TiV3C2P2 in P3m1, (11-20) surface, 7.6 Å film / HSEsol / calculated band gap: 0.00 eV
PbSb2O6-type CaO6Sb2 / r²SCAN / volume: 13.4 Å³/atom [experimental value: volume = 13.27 Å³/atom (294 K, diffraction)]